compound & space group & system & theory & remark & result & experiment \\
\hline
aluminum telluride & Cc & - & r2SCAN+rVV10 & - & density 4.55 g/cm³; energy above competing phases 5 meV/atom; cohesive energy 3.52 eV/atom & Al2Te3 (defect wurtzite): density 4.5 g/cm³; Al2Te3 (phase not stated): cohesive energy 3.36 eV per atom (heats of formation) \\
MgGaF5 & C2/c & - & r2SCAN0 & - & calculated least direct gap 9.65 eV; density 3.85 g/cm³; energy above competing phases 70 meV/atom & - \\
barium tetragermanate & P321 & - & DD-r2SCANH with spin-orbit coupling & - & calculated band gap 6.92 eV & - \\
rock salt indium monotelluride & - & - & r2SCAN+rVV10 & - & formation energy -0.39 eV per atom & InTe (I4/mcm): formation enthalpy -17.2 kcal/mol (298 K) \\
orthorhombic distrontium germanide & - & - & r2SCAN+rVV10 & - & density 4.14 g/cm³; energy above competing phases -63 meV/atom; cohesive energy 3.31 eV/atom & - \\
SnZnAg2Te4 & I-4 & - & AMSET (on r2SCAN's bands) & - & mobility of electrons in the photodiode 3113.7 cm²/(V s); mobility of holes in the photodiode 187.7 cm²/(V s) & - \\
AgPt & P-6m2 & - & Ziman's formula (on r2SCAN's electron-phonon coupling, with PBEsol's spin-orbit correction) & - & rise of the phonon-limited resistivity with temperature at 300 K in r2SCAN, with any correction for spin-orbit coupling 0.349 % per K & - \\
barium digermanate & Cmce & - & r2SCAN meta-GGA & - & volume 12.3 Å³ per atom & - \\
dicalcium uranate & C2/c & - & r2SCAN meta-GGA & - & lattice thermal conductivity in its best direction at 300 K by the Boltzmann equation in r2SCAN 5.29 W/(m K) & - \\
KLaSe2 & R-3m & (0001) surface & r2SCAN meta-GGA & - & surface energy 0.45 J/m² & - \\
NaCl-type barium oxide & - & - & first-order quasi-harmonic phonons in HSE06 (with r2SCAN's k-mesh correction) & - & volume at 300 K with vibrations by HSE06 21.52 Å³ per atom; share of the positive part of the expansion at 300 K that modes with a negative Grüneisen parameter cancel, by HSE06 0.00 % & - \\
K3AuS2 & R-3c & - & HSE06 hybrid DFT & - & calculated least direct gap 3.52 eV; density 3.26 g/cm³; energy above competing phases -60 meV/atom & - \\
delafossite AgLuO2 & - & - & r2SCAN meta-GGA & - & shear modulus 34 GPa; Young's modulus 92 GPa & - \\
YKGeS4 & P21 & - & r2SCAN meta-GGA & - & electronic permittivity by r2SCAN 4.42 & - \\
YCu4Be & P-6m2 & - & r2SCAN meta-GGA & - & volume 14.0 Å³ per atom & - \\
Nb3Te4S2 & C2/m & - & r2SCAN+rVV10 & - & volume 24.8 Å³ per atom & - \\
Ca6GeO8 & Fm-3m & - & HSE06 hybrid DFT & - & calculated least direct gap 4.38 eV & - \\
AgBaGe & Imm2 & - & r2SCAN meta-GGA & - & volume 26.5 Å³ per atom & - \\
CsAuF4 & Immm & (100) surface & r2SCAN meta-GGA & - & ionization energy 7.11 eV & - \\
Hf3CS3 & P21/m & - & r2SCAN+rVV10 & - & density 8.76 g/cm³; energy above competing phases 9 meV/atom; cohesive energy 6.93 eV/atom; states at Fermi level 0.19 per eV per atom & - \\
Er2Na2B2SeO10 & P21/c & - & r2SCAN meta-GGA & 4f moments left out & magnetic moment 0.00 μB per atom & - \\
Ti3GeO(131) surface & Cmcm & - & r2SCAN meta-GGA & - & surface energy 1.73 J/m² & - \\
InPS4 & I-4 & - & HSE06 hybrid DFT & - & magnetic moment 0.00 μB per atom & - \\
ZnBa3O4 & R-3c & temperature: 900, bands: hse06, carriers: holes, doping: 19 & AMSET without the carriers' screening of phonons (r2SCAN's bands fitted to HSE06's, with spin-orbit coupling) & - & Seebeck coefficient with 10¹⁹ holes per cm³ at 900 K by AMSET 593 μV/K; peak power factor with holes at 900 K by AMSET 2.6 μW/(cm K²); peak power factor with holes at 900 K by AMSET along the best axis 2.7 μW/(cm K²); ratio of the best axis's peak power factor with holes at 900 K by AMSET to the worst axis's at that doping 1.3; peak figure of merit with holes at 900 K for an assumed lattice 0.21 & - \\
Nb4TaBa2O9 & P4/mmm & - & r2SCAN, for the best-conducting or the mean polarisation & above a zero of ε1 at 0.90 eV that is too damped to count & energy of the lowest plasmon for the best-conducting or the mean polarisation 13.49 eV & - \\
lutetium oxyselenide & P-3m1 & - & r2SCAN meta-GGA & - & calculated band gap 2.51 eV & - \\
ZrGeTe & P4/nmm & - & r2SCAN+rVV10 & - & volume 22.8 Å³ per atom & volume 21.42 Å³/atom (diffraction) \\
Cu2LiSe2 & P-3m1 & - & phonons alone in r2SCAN, at 300 K & - & mean free path of electrons at 300 K in r2SCAN 3.7 nm & - \\
Bi2Rb2O5 & P4/mmm & - & r2SCAN+rVV10 & - & density 6.87 g/cm³; energy above competing phases 57 meV/atom; cohesive energy 3.68 eV/atom; states at Fermi level 0.12 per eV per atom & - \\
Pd3Te & I-4 & - & r2SCAN meta-GGA & - & calculated band gap 0.00 eV & Pd3Te (phase not stated): band gap 0 eV (a metal, no gap) \\
Al2InP3 & Cc & temperature: 300, mass of: Al, mass: 69.7 & Boltzmann equation in r2SCAN+rVV10, with Al's mass set to 69.7 & - & mean lattice thermal conductivity at 300 K by the Boltzmann equation in r2SCAN, with one element's mass changed 37.86 W/(m K); lattice thermal conductivity in its best direction at 300 K by the Boltzmann equation in r2SCAN, with one element's mass changed 40.44 W/(m K); lattice thermal conductivity in its worst direction at 300 K by the Boltzmann equation in r2SCAN, with one element's mass changed 36.03 W/(m K); ratio of the best direction's lattice thermal conductivity to the worst's at 300 K by the Boltzmann equation in r2SCAN, with one element's mass changed 1.12; mean lattice thermal conductivity with one isotope of each element at 300 K by the Boltzmann equation in r2SCAN, with one element's mass changed 38.04 W/(m K); mean width of the phonons, as a share of their frequency, at 300 K by the Boltzmann equation in r2SCAN, with one element's mass changed 0.39 % & - \\
NbLa2LiO6 & P21/c & - & r2SCAN meta-GGA & - & density 6.10 g/cm³; energy above competing phases 5 meV/atom; cohesive energy 6.61 eV/atom & - \\